First-principles data

[CHGNet 0.3.0 (machine-learned potential)] elpasolite (K₂NaAlF₆): cell volume per atom = 14.0 Å³ per atom [experimental value: volume 13.36 Å³/atom (diffraction)]
[LDA] LiAlGeO4 (space group I-4): cell volume per atom = 11.9 Å³ per atom [experimental value: LiAlGeO4 (R-3): volume 11.98 Å³/atom (diffraction)]